[GGA-PBEsol] orthorhombic LaSnZn [Ima2, #46]: lattice constant a = 4.698 Å, lattice constant b = 8.029 Å, lattice constant c = 7.971 Å, density = 7.136 g/cm³, mean distance to the nearest neighbour = 2.808 Å
[GGA-PBEsol] rhombohedral Sc4SeTe2 [R-3m, #166]: lattice constant a = 3.824 Å, lattice constant c = 38.99 Å, density = 5.187 g/cm³, mean distance to the nearest neighbour = 2.810 Å, shortest distance from Sc to its first shell of neighbours = 2.680 Å, longest distance from Sc to its first shell of neighbours = 3.254 Å
[PET-OMat-S (machine-learned potential)] Hf2CSi [Pmmn], at 3 GPa: volume = 15.5 Å³/atom
[GGA-PBE] rock-salt FRb, -3% biaxial strain parallel to (110), zero out-of-plane strain: energy relative to the unstrained cell = 8.395 meV/atom, mean in-plane stress, positive in tension = -2.037 GPa
[PET-OMat-S (machine-learned potential)] monoclinic GeSi10Sn [Cm, #8] (remark: without LO-TO splitting): highest zone-center phonon frequency = 491 cm-1
[GGA-PBE] Sr2CdAlBi4 [I-4m2], -3% biaxial strain in the (001) plane: lattice constant a = 4.655 Å, lattice constant c = 22.77 Å, density = 7.742 g/cm³, mean distance to the nearest neighbour = 3.183 Å, shortest distance from Bi to its first shell of neighbours = 2.990 Å, longest distance from Bi to its first shell of neighbours = 3.471 Å
[r2SCAN+rVV10] AlTaO4 [Pc]: formation energy = -3.23 eV/atom
[rSCAN] tetragonal Bi2GaTl [P4/mmm, #123] (remark: doubtful: the k-mesh, or the interpolation on it, may be too coarse): density of states within about 0.2 eV of the Fermi level = 0.454 states/eV per atom, mean Fermi velocity = 7.300 10⁵ m/s
[SCAN] monoclinic GeSi5 [C2/m, #12], -1.5% axial strain in the [001] direction: volume = 20.2 Å³/atom
[revPBE+D3(BJ)] monoclinic ordered CsO3I0.5Br0.5 [Cm, #8], -3% biaxial strain parallel to (001), zero out-of-plane strain: calculated band gap = 2.38 eV
[HSE06@PBE] cubic perovskite CsF3Mg: calculated smallest direct gap = 8.785 eV
[PBE+D2] alpha-GeS, +1% isotropic strain within the (100) plane: calculated smallest direct gap = 1.350 eV; vs measured: unstrained GeS (Pnma): smallest direct gap = 1.7 eV (single crystal, 20 K, photoreflectance)
[PBEsol+D3] Ga4N3As [Pmm2], +2.25% shear strain between [010] and [100]: density of states within about 0.2 eV of the Fermi level = 0.087 states/eV per atom
[mBJ] In2GaAlS5O [Cm]: mean electron effective mass = 0.25 m_e
[rev-vdW-DF2] rhombohedral AsBN2 [R3m, #160]: formation energy = -0.11 eV/atom
[PBE+D3(BJ)] monoclinic AuBr4In [C2/m, #12]: volume = 29.4 Å³/atom
[CHGNet 0.3.0 (machine-learned potential)] fcc La [Fm-3m]: volume = 37.7 Å³/atom; vs measured: volume = 37.30 Å³/atom (diffraction)
[RPBE] rhombohedral Hf2N2Zr [R3m, #160] (remark: doubtful: the average over energy may be far from the value at the Fermi level itself, and can even change the other way): density of states within about 0.2 eV of the Fermi level = 0.378 states/eV per atom
[DFT-LDA] trigonal HfS3SeTa [P3m1, #156], under uniaxial strain of -2.25% in the [1-100] direction, other dimensions fixed: density of states within about 0.2 eV of the Fermi level = 0.357 states/eV per atom
[GFN1-xTB (tight binding)] monoclinic GeN4Si2 [P21/m, #11], +1.2% isotropic strain within the (100) plane: calculated smallest direct gap = 3.735 eV
[SevenNet-0 (machine-learned potential)] monoclinic Ge2NiPd [P21/c, #14], +1.5% isotropic strain within the (001) plane: energy relative to the unstrained cell = 1.716 meV/atom, mean in-plane stress, positive in tension = 1.219 GPa
[EAM (force field)] rhombohedral Ag2Au5 [R-3m, #166], +1.5% isotropic strain within the (0001) plane: energy relative to the unstrained cell = 4.426 meV/atom, mean in-plane stress, positive in tension = 2.693 GPa
[r2SCAN meta-GGA] Ga4SbAs3 [P3m1]: volume = 24.3 Å³/atom
[GGA-PBEsol] chalcopyrite As2GeZn: volume = 22.4 Å³/atom; vs measured: volume = 22.40 Å³/atom (diffraction)